crystal	space group	case	expt.	theory	remark	result
NaLaHf2O6	R3	-	-	HSE12s	-	calculated smallest direct gap 6.152 eV; shear modulus (Hill average) 79.38 GPa; Young's modulus (Hill average) 203.5 GPa; elastic constant C11 302.8 GPa; elastic constant C12 122.3 GPa; elastic constant C13 95.04 GPa
PdIn	Pm-3m	(111) plane strained biaxially by -2%	-	WC	-	density of states within about 0.2 eV of the Fermi level 0.339 states/eV per atom; mean Fermi velocity 10.28 10⁵ m/s; energy relative to the unstrained cell 10.00 meV/atom; mean in-plane stress, positive in tension -4.497 GPa
TaW4	R-3m	-	-	DFT-LDA	-	density of states within about 0.2 eV of the Fermi level 0.386 states/eV per atom
AgAuIn4	P4/mmm	-	-	PET-OMat-S (machine-learned potential)	-	elastic constant C44 20.04 GPa; Poisson's ratio (Hill average) 0.332; longitudinal speed of sound in a polycrystal 2.873 km/s; transverse speed of sound in a polycrystal 1.440 km/s; elastic Debye temperature 164.0 K
CaTi2O4-type magnesium aluminate	-	uniaxial strain ε = +1.5% along [100]	-	DFT (r2SCAN)	-	longest distance from O to its first shell of neighbours 2.022 Å; mean transverse strain -0.180 %
ZnLaScCd	F-43m	-	-	DFT (r2SCAN)	-	lowest optical phonon at the zone centre (negative if imaginary) 85.47 cm⁻¹
ScAsS2	P1	-	-	hybrid DFT (HSE06)	-	volume 24.1 Å³/atom
TaNb2WO6	R3	-	-	hybrid DFT (HSE06)	-	calculated band gap 0.00 eV
InSb2Te	P-1	-	-	DFT (PBEsol)	without LO-TO splitting	top optical phonon 150 cm-1
chromium dioxide (CrO2)	Pa-3	-	CrO2 (P42/mnm): volume 9.50 Å³/atom (diffraction)	r2SCAN+rVV10	-	volume 8.7 Å³/atom
LaBiO2Se	I4mm	-	-	hybrid DFT (HSE06)	-	calculated smallest direct gap 2.330 eV
ZrNb3Al2C2	P3m1	-	-	DFT-LDA	-	density of states within about 0.2 eV of the Fermi level 0.399 states/eV per atom